First-principles data

Ca4PbTe5 [I4/mmm]
functional: PET-OMAD-S (machine-learned potential)
remark: without LO-TO splitting
highest optical phonon frequency at Γ: 187 cm⁻¹

AuInPd2 [Pmm2]
functional: DFT (PBEsol)
remark: without LO-TO splitting
highest optical phonon frequency at Γ: 185 cm⁻¹

ordered In0.2Ga0.8Sb [R3m], at 4.5 GPa
functional: DFT (r2SCAN)
remark: without LO-TO splitting
highest optical phonon frequency at Γ: 242 cm⁻¹

In2SnS [I-42d]
functional: PET-OMat-S (machine-learned potential)
remark: without LO-TO splitting
highest optical phonon frequency at Γ: 207 cm⁻¹

La3YO8 [Cm]
functional: DFT (PBEsol)
remark: without LO-TO splitting
highest optical phonon frequency at Γ: 886 cm⁻¹

MgRhCu2 [P4/mmm]
functional: PET-OMat-S (machine-learned potential)
remark: without LO-TO splitting
highest optical phonon frequency at Γ: 317 cm⁻¹

NiAuCd2 [R3m]
functional: DFT (PBEsol)
remark: without LO-TO splitting
highest optical phonon frequency at Γ: 232 cm⁻¹

NaS [P-1]
functional: DFT (PBEsol)
remark: without LO-TO splitting
highest optical phonon frequency at Γ: 446 cm⁻¹
observed: NaS (P63/mmc): highest zone-centre phonon 450 cm⁻¹ (powder, Raman)

MoSi2-type Ti2Pd [I4/mmm]
functional: GAM
remark: without LO-TO splitting
highest optical phonon frequency at Γ: 311 cm⁻¹

ordered Na0.5Li0.5AlTe2 [I-4]
functional: hybrid DFT (HSE06)
remark: without LO-TO splitting
highest optical phonon frequency at Γ: 327 cm⁻¹

SrZn2O3 [Cmmm]
functional: CHGNet 0.3.0 (machine-learned potential)
remark: without LO-TO splitting
highest optical phonon frequency at Γ: 554 cm⁻¹

Hf6CNO [P312], -4.5% uniaxial strain along [1-100]
functional: DFT (r2SCAN)
remark: without LO-TO splitting
highest optical phonon frequency at Γ: 624 cm⁻¹

CuCNSe [P63mc]
functional: MACE-MPA-0 (machine-learned potential)
remark: without LO-TO splitting
highest optical phonon frequency at Γ: 2206 cm⁻¹

Mg4SnSe2Te3 [R3m], -2% biaxial strain in the (0001) plane
functional: DFT (r2SCAN)
remark: without LO-TO splitting
highest optical phonon frequency at Γ: 302 cm⁻¹

CoB [Pnma]
functional: HISS
remark: without LO-TO splitting
highest optical phonon frequency at Γ: 743 cm⁻¹

YSbO4 [Cmmm]
functional: DFT (PBEsol)
remark: without LO-TO splitting
highest optical phonon frequency at Γ: 744 cm⁻¹